Simulation summary

Q: What does r2SCAN give for rhombohedral nickel ditelluride [R-3m]?
A: The theoretical bandgap is 0.00 eV.
Measurements on NiTe2 (P-3m1) find a band gap of 0 eV (a metal, no gap).